DFT results

In experiments on Ga4 S7 Sn1 (Pc), a = 7.269, b = 6.361, c = 12.408 Å (293 K, X-ray diffraction, on the paper's own axes). We ran DFT-HSE06 on Ga4 S7 Sn1 (space group Pc) and found that its a-axis lattice constant is 7.335 angstrom, its b-axis lattice constant is 6.455 angstrom, its c-axis lattice parameter is 12.573 angstrom and its beta is 106.11 deg.

In the lab, Ce8 S15 Sb2 (I41cd) shows a = 15.787, c = 19.799 Å (293 K, diffraction). When Ce8 S15 Sb2 (space group I41cd) is calculated with DFT (LDA), the a-axis lattice constant is 15.253 angstrom and the c-axis lattice parameter is 19.091 angstrom.

Experimentally, CoTiO3 (R-3) has a = 5.066, c = 13.918 Å (ilmenite type, 298 K, X-ray diffraction). When CoTiO3 (space group R-3) is calculated with r2SCAN+D3, the a-axis lattice constant is 5.039 angstrom and the c-axis lattice parameter is 13.774 angstrom.

In the lab, AlAs (F-43m) shows a = 5.66 Å (298 K). We ran B3LYP on cubic AlAs and found that its a-axis lattice constant is 5.736 angstrom.